Computed values

PtNi3Si4 in Pm (+0.5% biaxial strain in the (001) plane) was studied in DFT (PBE), where its calculated band gap E_g equals 0.00 eV. Within DFT (PBE), MoCrN2 in P3m1, #156 (P3m1 order with 12% unlike pairs) (remark: doubtful) is found to have an average volume per atom of 9.2 A^3/atom. Within PBE+D3(BJ), 1T-SnSSe (-1.2% biaxial strain in the (0001) plane) is found to have a lowest zone-center optical phonon frequency (negative if imaginary) of 142.9 1/cm and a relative permittivity ε_r (electronic contribution, averaged over directions) of 9.937. Within DFT (PBEsol), B5P3As2 in R3m, #160 (-1.5% uniaxial strain along [0001]) is found to have a lattice parameter along the a axis of 3.276 Å, a lattice parameter c of 39.46 Å, a mass density of 4.032 g cm⁻³, a nearest-neighbor distance averaged over all atoms of 1.960 Å, a minimum first-shell coordination distance d_min of P of 1.925 Å and a maximum first-shell bond length around phosphorus of 1.990 Å. Within HSEsol, cubic BN (-1.6% biaxial strain in the (001) plane) is found to have a calculated band gap E_g of 5.50 eV. Measurements on unstrained BN (zinc blende, F-43m) find a band gap of 6.2 eV (soft x-ray emission spectroscopy). rhombohedral BiAlO3 in R3c was studied in hybrid DFT (HSE06), where its calculated band gap E_g equals 4.11 eV. Ti2ZrBa3O9 in Pmm2, #25 (+2% uniaxial strain along [001], other dimensions held) was studied in MACE-MPA-0 (machine-learned potential), where its strain energy per atom equals 2.387 meV atom⁻¹ and its uniaxial stress (tension positive) equals 2.557 GPa. WMoN2 in Pmm2 (-3.6% uniaxial strain along [001], other dimensions held) was studied in DFT (PBEsol), where its nearest-neighbor distance averaged over all atoms equals 2.140 Å, its minimum first-shell coordination distance d_min of W equals 2.121 Å and its maximum first-shell bond length around tungsten equals 2.162 Å. Within DFT-LDA, InGaS2 in R3m is found to have a directional harmonic mean hole mass ⟨1/m_h*⟩⁻¹ of 0.241 m_e. Within PBEsol+D3(BJ), Al2Ga2AsP3 in Fmm2, #42 (+1% uniaxial strain along [010]) is found to have a calculated band gap E_g of 1.37 eV. Within DFT (r2SCAN), LuGdO3 in P3m1 is found to have a directional harmonic mean hole mass ⟨1/m_h*⟩⁻¹ of 0.913 m_e and a largest local magnetic moment (spin contribution) of 6.747 Bohr magnetons. TiTaAl2 in P4/mmm was studied in DFT (PBE) (remark: doubtful), where its mean carrier speed at the Fermi energy equals 3.724 10⁵ m/s. AlIn4Sb5 in I-4, #82 was studied in SevenNet-0 (machine-learned potential) (remark: without LO-TO splitting), where its highest optical phonon frequency at Γ equals 265 1/cm. Within DFT (PBEsol), Ni3O4 in Fd-3m (+2% biaxial strain in the (001) plane) is found to have a lowest zone-center optical phonon frequency (negative if imaginary) of 165.2 1/cm. Within WC, CdAg2 in I4/mmm, #139 (-0.75% biaxial strain in the (001) plane) is found to have a density of states within about 0.2 eV of the Fermi energy of 0.286 states/eV per atom. MoSnS2Se2 in P3m1 was studied in rev-vdW-DF2, where its ΔE_f equals -0.40 eV/atom. Within rev-vdW-DF2, SnSiTe in P4/nmm, #129 is found to have a bulk modulus B_0 of 38 GPa. TiWRu3Ni3 in Pmm2 (+4.5% biaxial strain in the (100) plane) was studied in DFT (PBE), where its density of states within about 0.2 eV of the Fermi energy equals 1.022 states/eV per atom, its strain energy per atom equals 34.09 meV atom⁻¹ and its mean biaxial stress (tension positive) equals 8.190 GPa. Within DFT-LDA, chalcopyrite AlAgTe2 is found to have a calculated band gap E_g of 0.84 eV. Measurements on AlAgTe2 (I-42d) find a band gap of 2.3 eV. Zn4MgS5 in R3m, #160 was studied in DFT (PBEsol), where its average volume per atom equals 19.9 A^3/atom. Within SevenNet-l3i5 (machine-learned potential), GeCr2O4 in Fd-3m (remark: not the ground state; without LO-TO splitting) is found to have a highest optical phonon frequency at Γ of 594 1/cm. antifluorite Rb2S in Fm-3m was studied in HSE06@PBE, where its calculated smallest direct gap equals 3.423 eV. Within PET-OMat-S (machine-learned potential), Ir2VTa in P4/mmm, #123 is found to have a ΔE_f of -0.55 eV/atom. W2Ta in Fmmm, #69 (-0.75% uniaxial strain along [010]) was studied in PET-OMAD-S (machine-learned potential), where its strain energy per atom equals 0.750 meV atom⁻¹ and its uniaxial stress (tension positive) equals -1.890 GPa. Within PET-MAD-S 1.6 (machine-learned potential), zinc-blende SiGe in F-43m (remark: without LO-TO splitting) is found to have a highest optical phonon frequency at Γ of 412 1/cm. Experiment gives Si0.5Ge0.5 (diamond-type random alloy, Fd-3m) a highest zone-centre phonon of 490 cm⁻¹ (film, 300 K, Raman scattering). Mg2GeO4 in Fd-3m, #227 was studied in AM05, where its effective mass of electrons equals 0.32 m_e. Within HSEsol, FePS3 in C2/m, #12 (remark: not the ground state) is found to have a calculated smallest direct gap of 2.619 eV and a largest local magnetic moment (spin contribution) of 3.501 Bohr magnetons. In experiments on it, the ordered moment is 4.52 μB (monoclinic layered, single crystal, for Fe, 2 K, single-crystal neutron diffraction). Pb4Sn2Nb2O13 in Imm2 was studied in MACE-MPA-0 (machine-learned potential), where its ΔE_f equals -1.97 eV/atom. Within DFT (PBEsol), V3RuO8 in Cmmm, #65 (-0.5% uniaxial strain along [001]) is found to have a calculated band gap E_g of 0.00 eV. MnHgTe2 in P-4m2, #115 (+1.5% biaxial strain in the (001) plane) was studied in DFT (PBE), where its average volume per atom equals 33.8 A^3/atom. Within DFT (PBEsol), a sheet of TiVS4 (remark: doubtful) is found to have a total magnetic moment per atom of 0.04 μ_B/atom. Within DFT (PBEsol), Ge5Sn in P3m1, #156 is found to have a density of states within about 0.2 eV of the Fermi energy of 0.054 states/eV per atom.